First-principles data

GGA-PBEsol run on Pb2NbSnO6 [P4/mmm, tetragonal] finished: atomic volume = 13.5 Å3/atom
HSE run on KGaS2 [I-42d, tetragonal] finished: atomic volume = 25.4 Å3/atom
GGA-PBEsol run on Mn3Se4 [P63/m], spins ferromagnetic finished: atomic volume = 18.9 Å3/atom
SevenNet-l3i5 (machine-learned potential) run on Pb2CdSnSe4 [R-3m, rhombohedral] finished: atomic volume = 27.8 Å3/atom
LDA run on MgSe2 [P-3m1, trigonal] finished: atomic volume = 21.2 Å3/atom
PET-OMat-S+D3(BJ) (machine-learned potential) run on Cs2UO4 [I4/mmm, tetragonal], +0.75% biaxial strain parallel to (001) finished: atomic volume = 20.8 Å3/atom
GGA-PBEsol run on Nb3IrNi3Si5 [R3m, rhombohedral] finished: atomic volume = 15.0 Å3/atom
GGA-PBEsol run on La2Cu2PbSn [P-6m2], +1.6% biaxial strain in the (0001) plane finished: atomic volume = 24.7 Å3/atom
vdW-DF2 run on Mg2GdAg [I4/mmm, tetragonal], at 3 gigapascals finished: atomic volume = 22.1 Å3/atom
GGA-PBEsol run on FeAl5 [P-62m, hexagonal], alternating spin-up and spin-down (10-11) planes finished: atomic volume = 14.2 Å3/atom
rVV10 run on C10H16O5 [P1, triclinic], at 2 gigapascals finished: atomic volume = 7.3 Å3/atom [lab value: C10H16O5 (P1) at ambient pressure: volume = 8.60 Å³/atom (200 K, diffraction)]
GGA-PBEsol run on Rb2MnH4 [I4/mmm, tetragonal] (remark: not the ground state) finished: atomic volume = 16.6 Å3/atom
rSCAN run on rock salt YSe [Fm-3m, cubic], at 1.5 gigapascals finished: atomic volume = 23.4 Å3/atom [lab value: YSe (Fm-3m) at ambient pressure: volume = 23.19 Å³/atom (diffraction)]
SevenNet-0 (machine-learned potential) run on VZnGa [P6_3/mmc, hexagonal] (remark: doubtful: it relaxed to a cell whose proportions differ from the given one's by over 8%) finished: atomic volume = 14.1 Å3/atom
rev-vdW-DF2 run on Au2CuSn [Fm-3m, cubic], at 2 gigapascals finished: atomic volume = 18.1 Å3/atom
r²SCAN run on VNi [Pmma, orthorhombic] finished: atomic volume = 11.6 Å3/atom
GGA-PBEsol run on TiTa15 [Pm-3m, cubic] finished: atomic volume = 17.6 Å3/atom
r²SCAN run on Ni3Fe [Pmmm, orthorhombic] finished: atomic volume = 10.9 Å3/atom [lab value: Ni3Fe (Pm-3m): volume = 11.14 Å³/atom (diffraction)]
OFR2 run on ZrB12 [Fm-3m], +1% biaxial strain in the (001) plane finished: atomic volume = 7.9 Å3/atom [lab value: unstrained ZrB12 (Fm-3m): volume = 7.82 Å³/atom (293 K, diffraction)]
MACE-MPA-0 (machine-learned potential) run on FePd [Pmma, orthorhombic] finished: atomic volume = 14.0 Å3/atom
r²SCAN run on Pd3PtNi6 [Cm, monoclinic], Cm atomic arrangement with 36% mixed pairs finished: atomic volume = 12.6 Å3/atom
HSE06+D3 run on Ca2Al2Te5 [P-3m1, trigonal], -1.6% biaxial strain parallel to (0001) finished: atomic volume = 32.3 Å3/atom
r²SCAN run on Ca2Ir4GaSi3 [P-4m2, tetragonal] finished: atomic volume = 17.0 Å3/atom
MACE-MPA-0 (machine-learned potential) run on MgSnS3 [C2/c, monoclinic] finished: atomic volume = 23.4 Å3/atom
HSE run on CdS [R3m, rhombohedral] finished: atomic volume = 25.5 Å3/atom [lab value: CdS (F-43m): volume = 24.81 Å³/atom (diffraction)]
rev-vdW-DF2 run on GeO [Pnma, orthorhombic] finished: atomic volume = 16.1 Å3/atom
rVV10 run on C26H8F4N4S2 [P21/c], at 0.5 GPa finished: atomic volume = 11.1 Å3/atom [lab value: C26H8F4N4S2 (P21/c) at ambient pressure: volume = 12.05 Å³/atom (298 K, diffraction)]
SevenNet-l3i5 (machine-learned potential) run on ScPb2TaO6 [I4/m, tetragonal] finished: atomic volume = 13.7 Å3/atom
r²SCAN run on MgPb3TeS2Se [P1], at 1 GPa finished: atomic volume = 27.0 Å3/atom
HSE run on Ca2LaYAl4Si4 [C2/m, monoclinic] finished: atomic volume = 21.9 Å3/atom
r²SCAN run on Hf3PbO [Cmcm, orthorhombic] finished: atomic volume = 18.1 Å3/atom
HSE run on Mg5Zn [Amm2] finished: atomic volume = 21.3 Å3/atom